DFT results

| Formula | Symmetry | Case | Method | Result | observed |
|---|---|---|---|---|---|
| ordered AlP0.6As0.4 | No. 160 | with the lattice vectors of Ga5P3As2 | DFT (PBE) | average nearest-neighbor distance ⟨dNN⟩ 2.405 Å; Al-site bond length averaged over the 4 nearest neighbours 2.426 Å | - |
| NbTaO5 | No. 6 | ε_biax = -2% in the (001) plane | DFT (PBEsol) | ΔE vs. the undeformed cell 13.96 meV per atom; mean in-plane stress σ∥ (positive = tensile) -7.104 GPa | - |
| cubic SbNa3 | - | - | DFT (PBE) | direction-averaged hole mass mh (harmonic mean) 0.130 mₑ | - |
| ordered Ba0.5Sr0.5TiO3 | No. 38 | +3% [010] uniaxial strain | PET-OMAD-S (machine-learned potential) | V/N 12.4 A^3/atom | - |
| ordered W0.5Mo0.5VO5 | No. 81 | - | LDA+U | maximum local spin moment 0.986 μB | - |
| PdRb2Te2 | No. 71 | ε_biax = +1.5% in the (001) plane | DFT (LDA) | a-axis lattice constant 4.025 Å; cell length b 7.951 Å; lattice parameter c 10.33 Å; ρ 5.353 g cm⁻³; average nearest-neighbor distance ⟨dNN⟩ 3.001 Å; minimum distance from Pd to its nearest neighbors 2.624 Å | - |
| SnTiS4 | - | free-standing 2D crystal | DFT (LDA) | WF 6.39 eV | - |
| wurtzite InAs | P63mc | at 2 GPa | DFT (PBE) | a-axis lattice constant 4.312 Å; lattice parameter c 7.089 Å; ρ 5.520 g cm⁻³; average nearest-neighbor distance ⟨dNN⟩ 2.644 Å; minimum distance from As to its nearest neighbors 2.644 Å; maximum distance from As to its first-shell neighbors 2.653 Å | InAs (F-43m) at ambient pressure: density = 5.66 g/cm³ (300 K); InAs (wurtzite, P63mc) at ambient pressure: a = 4.274 Å |
| Co2PBr | No. 187 | ε_biax = -0.5% in the (0001) plane | DFT (PBE) | V/N 14.4 A^3/atom | - |
| Fe2Co4GePb | P4/mmm | - | DFT (PBEsol) | spin polarization ratio near the Fermi energy -37.85 %; maximum local spin moment 2.805 μB | - |
| Hf2Ge2TeO | No. 99 | - | DFT (PBE) | E_f -0.85 eV atom⁻¹ | - |
| zinc-blende ZnS | F-43m | +2% biaxial strain in the (001) plane | GW (G0W0 from LDA) | calculated minimum direct band gap 3.208 eV | unstrained ZnS (zincblende, F-43m): band gap = 3.8 eV (direct) |
| B3Al3PSb5 | No. 156 | - | PET-MAD-S 1.6 (machine-learned potential) | elastic constant C44 40.16 GPa; Poisson's ratio νH in the Hill approximation 0.242; estimated Vickers hardness (empirical correlation) 6.808 GPa; longitudinal acoustic velocity (polycrystalline average) 5.294 km/s; vt (polycrystal) 3.087 km/s; Debye temperature (elastic) 363.7 K | - |
| Sc2PCl3 | No. 123 | -1.5% [110] uniaxial strain | PW91 | density of states within about 0.2 eV of the Fermi energy 0.358 states/eV per atom; ΔE vs. the undeformed cell 1.561 meV per atom; stress along the uniaxial loading direction (positive for tension) -1.503 GPa | - |
| LaCsS2 | No. 166 | - | PBE+D3 | calculated E_gap 2.51 eV | - |
| rutile SnO2 | P42/mnm | +1.6% uniaxial strain along [001] | LAK | V/N 12.4 A^3/atom | unstrained SnO2 (P42/mnm): volume = 11.92 Å³/atom (diffraction) |
| ordered Sn0.625Ge0.375 | No. 8 | +3% [010] uniaxial strain | DFT (LDA) | density of states within about 0.2 eV of the Fermi energy 0.099 states/eV per atom | - |
| cubic BaZrO3 | Pm-3m | -0.8% biaxial strain in the (110) plane | DFT (PBE) | V/N 15.0 A^3/atom | unstrained BaZrO3 (Pm-3m): volume = 14.73 Å³/atom (diffraction) |
| Ta6ZrC7 | No. 166 | -2% [0001] uniaxial strain | DFT (PBEsol) | mean strain normal to the load axis 0.544 % | - |
| FeMo2B2 | No. 127 | ε = +2% along [100], all other strain components zero | SCAN | density of states within about 0.2 eV of the Fermi energy 0.464 states/eV per atom; spin polarization ratio near the Fermi energy 5.97 %; maximum local spin moment 2.127 μB | - |
| ReMo3Se8 | No. 25 | with the lattice vectors of Mo3ReS8 | DFT (LDA) | density of states within about 0.4 eV of the Fermi energy 0.228 states/eV per atom | - |
| CsCl-type AlFe | - | - | EAM (force field) | V/N 13.5 A^3/atom | volume = 12.32 Å³/atom (diffraction) |
| YInN2 | No. 160 | - | DFT (PBEsol) | Voigt–Reuss–Hill shear modulus 34.95 GPa; Young's modulus E in the Hill approximation 95.73 GPa; elastic constant C11 190.3 GPa; elastic constant C12 95.38 GPa; elastic constant C13 81.70 GPa | - |
| BiAuSe2 | No. 156 | under 4 GPa | DFT (PBEsol) | volumetric strain -10.89 % | - |